Calculated properties

[BLYP] KMnAs in P4/nmm, No. 129, at 4.5 GPa (remark: doubtful): volume = 21.2 Å³/atom
[r2SCAN+SOC] Nb3Ta2W3 in Immm, No. 71: volume = 17.1 Å³/atom
[HSE06+D3(BJ)] ZnI2 in R-3m, No. 166: volume = 30.3 Å³/atom
[PET-OMat-S (machine-learned potential)] Cu3AsTe4 in Pmn21, No. 31, -0.75% biaxial strain in the (001) plane: volume = 27.0 Å³/atom
[DFT (PBEsol)] MgPb3Sn2Se6 in P3m1, No. 156: volume = 26.4 Å³/atom
[DFT (PBEsol)] Hf3Sn in Cmcm, No. 63: volume = 20.9 Å³/atom
[PET-MAD-S 1.6+D3(BJ) (machine-learned potential)] Ga7NP6 in I-4m2, No. 119: volume = 18.5 Å³/atom
[DFT (PBEsol)] Sb4N6O in Pnnm, No. 58: volume = 21.4 Å³/atom
[HSE06+D3] Kr in Im-3m, No. 229, at 3 GPa: volume = 35.7 Å³/atom
[DFT (r2SCAN)] CoPtNiSi3 in Pmm2, +0.5% biaxial strain in the (100) plane: volume = 13.5 Å³/atom
[r2SCAN+D3(BJ)] C5H8O3S2 in P21/c, No. 14, at 1 GPa: volume = 10.0 Å³/atom; vs expt.: C5H8O3S2 (P21/c) at ambient pressure: volume 11.37 Å³/atom (150 K, diffraction)
[rVV10] C12H6Te6 in C2/c: volume = 17.7 Å³/atom